HSE06 gives behierite (tantalum borate) a calculated smallest valence-to-conduction band separation at the same k-point of 5.29 eV and a bandgap calculated with spin–orbit coupling (SOC) of 5.25 eV.
HSE06 gives monoclinic KNaSi2O5 in P2_1/c, monoclinic a calculated smallest valence-to-conduction band separation at the same k-point of 6.51 eV.
HSE06 gives monoclinic MgZn3Sb4 in P2_1, monoclinic a calculated smallest valence-to-conduction band separation at the same k-point of 1.10 eV.
r2SCAN+U predicts that orthorhombic FePt2SbO8 in Cmmm, orthorhombic has a calculated smallest valence-to-conduction band separation at the same k-point of 0.24 eV.
HSE06 gives triclinic PtIr2OsP4Te4 in P1, triclinic a calculated smallest valence-to-conduction band separation at the same k-point of 1.73 eV, a ρ of 10.51 g/cc and a formation energy with respect to competing phases of 74 meV per atom.
HSE06 gives monoclinic RaNiO(O2) in P2_1/m, monoclinic a calculated smallest valence-to-conduction band separation at the same k-point of 3.42 eV, a ρ of 7.05 g/cc and a formation energy with respect to competing phases of 196 meV per atom.
HSE06 predicts that trigonal KGa5SnAsP5 in P3m1, trigonal has a calculated smallest valence-to-conduction band separation at the same k-point of 1.48 eV, a ρ of 4.15 g/cc and a formation energy with respect to competing phases of 31 meV per atom.
HSE06 predicts that orthorhombic KBaP in Pnma, orthorhombic has a calculated smallest valence-to-conduction band separation at the same k-point of 1.63 eV and a bandgap calculated with spin–orbit coupling (SOC) of 1.63 eV.
HSE06 gives orthorhombic Cu2GeO3 in C222_1, orthorhombic a calculated smallest valence-to-conduction band separation at the same k-point of 2.62 eV, a ρ of 3.42 g/cc and a formation energy with respect to competing phases of 83 meV per atom.
HSE06 predicts that trigonal GaAl4N5 in P3m1, trigonal has a calculated smallest valence-to-conduction band separation at the same k-point of 4.39 eV, a bandgap calculated with spin–orbit coupling (SOC) of 4.39 eV, a ρ of 3.89 g/cc and a formation energy with respect to competing phases of 5 meV per atom.
HSE06 predicts that B-niobium pentoxide has a calculated smallest valence-to-conduction band separation at the same k-point of 4.25 eV. In the lab, Nb2O5 (orthorhombic, Pbam) shows a band gap of 3.5 eV.
r2SCAN predicts that trigonal HfW24O50 in P3, trigonal has a calculated smallest valence-to-conduction band separation at the same k-point of 0.79 eV and a bandgap calculated with spin–orbit coupling (SOC) of 0.64 eV.
HSE06 predicts that orthorhombic CoAsS (cobalt sulfarsenide) in Pmn2_1, orthorhombic has a calculated smallest valence-to-conduction band separation at the same k-point of 1.78 eV.
r2SCANh predicts that orthorhombic Pb4La4Ti7O24 in Cmce, orthorhombic has a calculated smallest valence-to-conduction band separation at the same k-point of 3.14 eV, a bandgap calculated with spin–orbit coupling (SOC) of 2.58 eV, a ρ of 6.90 g/cc and a formation energy with respect to competing phases of 25 meV per atom.
HSE06 predicts that monoclinic SrNd2Te4 in P2/m, monoclinic (remark: 4f levels left out) has a calculated smallest valence-to-conduction band separation at the same k-point of 1.24 eV.
r2SCAN+U predicts that triclinic Mn2CrTi2O8 in P1, triclinic has a calculated smallest valence-to-conduction band separation at the same k-point of 1.14 eV.
r2SCAN+U gives monoclinic CsCuO in P2_1/c, monoclinic a calculated smallest valence-to-conduction band separation at the same k-point of 2.27 eV and a bandgap calculated with spin–orbit coupling (SOC) of 2.27 eV.
HSE06 predicts that orthorhombic GaAl3O6 in Pna2_1, orthorhombic has a calculated smallest valence-to-conduction band separation at the same k-point of 5.93 eV, a bandgap calculated with spin–orbit coupling (SOC) of 5.93 eV, a ρ of 4.46 g/cc and a formation energy with respect to competing phases of 20 meV per atom. Measurements on GaAl3O6 (alloy, R-3c) find a band gap of 7.88 eV (film, XPS energy-loss onset).
HSE06 gives Al10As4S9 in P63 a calculated smallest valence-to-conduction band separation at the same k-point of 3.70 eV.
HSE06 predicts that (NH4)3PbBiGe2Te4F4 in R3m has a calculated smallest valence-to-conduction band separation at the same k-point of 1.36 eV.
HSE06 predicts that rhombohedral HfSnO3 in R-3c, rhombohedral (spin-unpolarized) has a calculated smallest valence-to-conduction band separation at the same k-point of 2.92 eV and a ρ of 8.40 g/cc.
HSE06 gives monoclinic MgTe8 in C2, monoclinic a calculated smallest valence-to-conduction band separation at the same k-point of 1.15 eV.
HSE06 predicts that orthorhombic RbCdCl3 (rubidium cadmium chloride) in Pnma, orthorhombic has a calculated smallest valence-to-conduction band separation at the same k-point of 5.23 eV.
HSE06 predicts that orthorhombic InAlO3 in Pnma, orthorhombic has a calculated smallest valence-to-conduction band separation at the same k-point of 4.13 eV.